Computed values

1. K2RbYI6 [R3]: HSE06 calculated minimum direct band gap 4.726 eV
2. ordered Sn0.5Si0.5P [Cm]: r2SCAN+D3(BJ) mean separation ⟨d⟩ between silicon and its 4 closest neighbors 2.350 Å, mean separation ⟨d⟩ between tin and its 4 closest neighbors 2.547 Å
3. Na2BaS2 [I4/mmm]: r2SCAN0 mean atomic volume 24 Å^3/atom
4. NiAl2 [Fm-3m]: SevenNet-0 (machine-learned potential) highest zone-center phonon frequency of the computed cell 344.3 1/cm
5. ZnTa2O6 [Imm2]: MACE-MPA-0 (machine-learned potential) (remark: without LO-TO splitting) highest phonon wavenumber at q = 0 (without LO–TO splitting) 890 1/cm
6. MoGeO2 [R-3m], -2% uniaxial deformation along [11-20]: HSE12s (remark: without LO-TO splitting) highest phonon wavenumber at q = 0 (without LO–TO splitting) 605 1/cm
7. Ga5P4Bi [R3m]: r2SCAN lowest ω_opt(Γ) (< 0 if imaginary) 31.39 1/cm
8. CsLuInF7 [Amm2]: r2SCAN enthalpy of formation -3.5 eV atom⁻¹
9. full-Heusler MnCo2Sn, -3% uniaxial deformation along [110]: HSE06 D(E) averaged from about 0.2 eV below to about 0.2 eV above EF 0.587 states/eV per atom, spin polarisation in the vicinity of the Fermi level -61.25 %, largest atomic spin magnetic moment 4.072 μ_B [measured: unstrained MnCo2Sn (L2_1, Fm-3m): ordered moment 3.6 μB (for Mn)]
10. WHf3S8 [P-6m2]: HLE17 D(E) averaged from about 0.4 eV below to about 0.4 eV above EF 0.321 states/eV per atom
11. MnAs2 [Pnnm]: PBEsol (remark: without LO-TO splitting) highest phonon wavenumber at q = 0 (without LO–TO splitting) 350 1/cm
12. VTi3 [Fm-3m]: r2SCAN enthalpy of formation 0.1 eV atom⁻¹
13. BaAg2TiF8 [P2/m], at 4 GPa: PBEsol static εr 10
14. CaMgRh2N2 [P4/mmm]: HSE12s elastic stiffness constant C33 731.2 GPa, elastic stiffness constant C44 38.13 GPa, Poisson's ratio νH in the Hill approximation 0.349, longitudinal sound speed in the polycrystalline material 5.590 km s⁻¹, polycrystalline transverse sound velocity 2.693 km s⁻¹, ΘD (elastic) 369.7 K
15. In2Ga2TeSe5 [Cm]: r2SCAN+D3(BJ) calculated density 5.531 g/cm3, mean nearest-neighbour distance 2.480 Å, a 20.56 Å, cell length b 4.008 Å, unit-cell edge length c 6.496 Å, cell angle beta (conventional cell) 90.35 degrees
16. yavapaiite-type SrGeP2O8 [C2/m]: r2SCAN lowest ω_opt(Γ) (< 0 if imaginary) 58.49 1/cm, one-third of the trace of the high-frequency dielectric tensor 2.803, direction-averaged n(0) 1.674
17. TaCu3 [P4/mmm]: HSE06 (remark: doubtful: it includes the strain energy of another functional's geometry) enthalpy of formation 0.2 eV atom⁻¹
18. NiPtCuAl [Pmmm]: OFR2 mean atomic volume 12 Å^3/atom
19. SrPtSi3 [I4mm]: r2SCAN+SOC D(E) averaged from about 0.2 eV below to about 0.2 eV above EF 0.283 states/eV per atom
20. TaPt3 [Pm-3m]: r2SCAN calculated density 20.32 g/cm3, mean nearest-neighbour distance 2.808 Å, a 3.971 Å, ⟨dNN⟩ (Pt site, 12-fold coordination) 2.808 Å
21. Mg2SiGePSb3 [P1]: PET-OMAD-S (machine-learned potential) enthalpy of formation -0.1 eV atom⁻¹
22. β-arsenic telluride [R-3m], -0.8% biaxial strain parallel to (0001): LDA calculated minimum direct band gap 0.229 eV [measured: unstrained As2Te3 (C2/m): band gap 0.43 eV]
23. LaLuCu2O2Se2 [P4mm], -2% biaxial strain parallel to (100): r2SCAN lowest ω_opt(Γ) (< 0 if imaginary) 52.06 1/cm, one-third of the trace of the high-frequency dielectric tensor 7.379, direction-averaged n(0) 2.716
24. Mn2FeSi [Pmmm]: PET-OMat-S (machine-learned potential) mean atomic volume 11 Å^3/atom